When AgPdRhTi (Pmmm) is calculated with DFT-r2SCAN, the density of states within about 0.2 eV of the Fermi level is 0.324 states/eV per atom and the mean Fermi velocity is 3.002 10⁵ m/s.

When TaLaSi3 (P63/mmc) is calculated with DFT-PBEsol, the density of states within about 0.2 eV of the Fermi level is 0.436 states/eV per atom, the shear modulus (Hill average) is 85.94 GPa, the Young's modulus (Hill average) is 211.0 GPa, the elastic constant C11 is 252.2 GPa, the elastic constant C12 is 82.63 GPa and the elastic constant C13 is 65.92 GPa.

We ran DFT-r2SCAN on Ga2CaSiN4 (I-42m) (under 3 GPa) and found that its lowest optical phonon at the zone centre (negative if imaginary) is 201.5 cm⁻¹, its mean electronic relative permittivity is 5.332, its long-wavelength refractive index (mean over directions) is 2.309 and its birefringence (extraordinary less ordinary index) is -0.060.

We ran DFT-PBEsol on ScBi2SbS6 (P1) (remark: doubtful) and found that its hole mass (harmonic mean over directions) is 1.008 m_e.

When Ba2SrIn2As3P (Cm) is calculated with DFT-HSE06, the calculated band gap is 0.8 eV.

When rutile-type ZrO2 (+3% isotropic strain within the (001) plane) is calculated with DFT-HSE06, the calculated smallest direct gap is 5.079 eV. Experiment gives unstrained ZrO2 (monoclinic, P21/c) a smallest direct gap of 5.3 eV (electron energy loss spectroscopy).

We ran DFT (LDA) on MoP (P-6m2) (+3.6% shear strain between [11-20] and [0001]) and found that its density of states within about 0.2 eV of the Fermi level is 0.381 states/eV per atom, its mean Fermi velocity is 6.325 10⁵ m/s, its energy relative to the unstrained cell is 10.44 meV/atom and its shear stress is 6.649 GPa.

We ran DFT-r2SCAN on La2Si3 (Imm2) (remark: doubtful) and found that its electron-phonon coupling constant λ is 0.295 and its electrons' mean free path at 300 K is 5.603 nm.

We ran DFT-r2SCAN on Sc2MgO4 (Imma) and found that its formation energy is -3.5 eV/atom.

When In5P2As2Sb (Cm) (uniaxial [100] strain of -0.8%) is calculated with DFT-HSE06, the calculated band gap is 0.5 eV.

When LuPO4 (P4/nbm) is calculated with DFT-HSE06, the calculated smallest direct gap is 6.758 eV. As measured, LuPO4 (I41/amd) has an optical gap of 8.6 eV (host exciton creation energy).

We ran DFT-HSE06 on AlCu2Ag (Pmm2) and found that its density of states within about 0.2 eV of the Fermi level is 0.231 states/eV per atom and its mean Fermi velocity is 11.97 10⁵ m/s.